We ran revPBE on an ultrathin sheet of ordered GaSe0.5S0.5 (strained +1% along both in-plane axes) (remark: doubtful) and found that its electron affinity is 4.03 eV.

We ran r²SCAN on sederholmite (NiSe) (at a pressure of 2.5 GPa) and found that its minimum optical phonon frequency ω_min at the Γ point (imaginary modes negative) is 108.1 cm-1.

When ZrAl5C6 in C2/m (+4.5% shear strain between [010] and [001]) is calculated with GGA-PBE, the mean density of states in a window of roughly ±0.4 eV centred on E_F is 0.523 states/eV per atom, the energy difference ΔE with respect to the unstrained lattice is 3.911 meV/atom and the shearing stress (τ) is 2.689 GPa.

When NaHZnSiO4 in P212121 (biaxially strained by +1.5% in the (100) plane) is calculated with GGA-PBEsol, the energy difference ΔE with respect to the unstrained lattice is 1.983 meV/atom and the average of the two in-plane principal stresses (tension taken as positive) is 2.112 GPa.

We ran r²SCAN on TaSi5C5Sn in P3 and found that its mean density of states in a window of roughly ±0.4 eV centred on E_F is 0.225 states/eV per atom.

We ran MACE-MPA-0 (machine-learned potential) on Tl2LaLuS4 in C2/m and found that its modulus of rigidity (Hill average) is 21.58 GPa, its Hill Young's modulus E_H is 53.20 GPa, its Poisson's ratio (Voigt–Reuss–Hill average) is 0.233, its polycrystalline longitudinal elastic wave velocity v_l is 3.125 km/s, its transverse sound velocity v_t of the polycrystalline aggregate is 1.844 km/s and its Debye temperature Θ_D from the average sound velocity is 200.7 K.

When K2SeBr6 in Fm-3m (biaxially strained by +1.5% in the (001) plane) is calculated with HSE06@PBE, the calculated minimum direct band gap is 2.954 eV.

We ran GGA-PBEsol on Ba4As2O in I4/mmm (on the lattice of Ba4Sb2O) and found that its modulus of rigidity (Hill average) is 18.42 GPa, its Hill Young's modulus E_H is 45.25 GPa, its second-order elastic constant C11 is 68.36 GPa, its second-order elastic constant C12 is 10.28 GPa and its second-order elastic constant C13 is 12.63 GPa.

We ran RPBE on ordered Ge0.1Si0.9 in R3m and found that its calculated minimum direct band gap is 1.383 eV.

We ran GGA-PBEsol on a sheet of Sb6SSe4Te4 and found that its conduction-band effective mass is 0.11 m₀.

We ran PET-OMat-S (machine-learned potential) on Co7Ni in Pmm2 and found that its modulus of rigidity (Hill average) is 94.89 GPa, its Hill Young's modulus E_H is 236.5 GPa, its Poisson's ratio (Voigt–Reuss–Hill average) is 0.246, its polycrystalline longitudinal elastic wave velocity v_l is 5.577 km/s, its transverse sound velocity v_t of the polycrystalline aggregate is 3.236 km/s and its Debye temperature Θ_D from the average sound velocity is 483.7 K.

When an ultrathin sheet of ordered Ta0.5Nb0.5SeSI2 (+0.75% in-plane uniaxial strain perpendicular to the shortest lattice vector) is calculated with GGA-PBEsol, the IP is 5.08 eV.

We ran HSE on a sheet of InGaSSe (+3% biaxial strain in its plane) and found that its calculated energy gap is 2.27 eV.

When Al12As9SbP2 in Pm (biaxially strained by +2.4% in the (010) plane) is calculated with CHGNet 0.3.0 (machine-learned potential), the energy difference ΔE with respect to the unstrained lattice is 4.525 meV/atom and the average of the two in-plane principal stresses (tension taken as positive) is 1.453 GPa.

Experimentally, CdIn2S4 (Fd-3m) has a volume of 22.48 Å³/atom (diffraction). When CdIn2S4 in Ama2 is calculated with r²SCAN, the average volume per atom is 26.2 Å³/atom.

When C in Fmmm (ε_[100] = +2%, uniaxial) is calculated with rev-vdW-DF2, the energy difference ΔE with respect to the unstrained lattice is 10.73 meV/atom and the axial stress under uniaxial loading (tensile positive) is 19.49 GPa.

When PtLi3Sn4 in P2/m is calculated with PET-OMAD-S (machine-learned potential) (remark: doubtful: it relaxed to a cell whose proportions differ from the given one's by over 8%), the minimum optical phonon frequency ω_min at the Γ point (imaginary modes negative) is -46.60 cm-1.

When HfGeO4 in P321 (at 0.5 GPa) is calculated with SCAN (remark: doubtful), the hole effective mass (harmonic mean over directions) is 3.664 m₀.

When BaTaO3 in P4/mmm (at a pressure of 4 GPa) is calculated with GGA-PBE, the mean density of states in a window of roughly ±0.2 eV centred on E_F is 0.237 states/eV per atom.

We ran GGA-PBEsol on Cu3Sn2Sb2 in Cm and found that its mean first-shell distance at the Cu site is 2.749 Å.

When AsGa3N4 in P3m1 is calculated with GW (G₀W₀@PBE), the calculated minimum direct band gap is 0.980 eV.

As measured, MgZn2O3 (alloy, P63mc) has a band gap of 3.99 eV (film, optical transmission). When MgZn2O3 in P-3m1 (at a pressure of 12 GPa) is calculated with HSEsol, the calculated minimum direct band gap is 3.822 eV.

Measurements on Co (hexagonal) find a saturation moment per atom of 1.715 μB (saturation moment at 0 K). We ran GGA-PBEsol on dhcp Co and found that its net magnetic moment μ is 1.58 Bohr magnetons per atom.

When Hf5NbN6 in P-3m1 (biaxially strained by -0.5% in the (0001) plane) is calculated with GGA-PBE, the mean density of states in a window of roughly ±0.4 eV centred on E_F is 0.323 states/eV per atom, the energy difference ΔE with respect to the unstrained lattice is 0.964 meV/atom and the average of the two in-plane principal stresses (tension taken as positive) is -2.358 GPa.

We ran GGA-PBE on BiNbSi2 in P63mc and found that its mean density of states in a window of roughly ±0.2 eV centred on E_F is 0.458 states/eV per atom.

When Ca3PbF8 in Cmmm (biaxially strained by +1.5% in the (001) plane) is calculated with HSE06@PBE, the calculated minimum direct band gap is 6.367 eV.

We ran GGA-PBEsol on CoAsO3 in R3c (+1% biaxial strain in the (0001) plane) and found that its average volume per atom is 10.5 Å³/atom.

We ran GGA-PBEsol on CdSnSe2 in P-4m2 and found that its formation energy from the elements is -0.30 eV atom⁻¹.

We ran GGA-PBE on TaCuAl2 in I4/mmm and found that its average volume per atom is 15.6 Å³/atom.

We ran WC on 2H delafossite CuGaO2 (biaxially strained by +3% in the (0001) plane) and found that its conduction-band effective mass is 0.48 m₀.

When InScMn2O6 in P-3m1 (spins alternating (0001) planes) is calculated with GGA-PBEsol, the average volume per atom is 11.2 Å³/atom.

When ordered Mg0.125Cd0.5Zn0.375O in Pm (ε_[001] = -1.2%, uniaxial) is calculated with LDA, the hole effective mass (harmonic mean over directions) is 0.273 m₀, the energy difference ΔE with respect to the unstrained lattice is 0.431 meV/atom and the axial stress under uniaxial loading (tensile positive) is -0.860 GPa.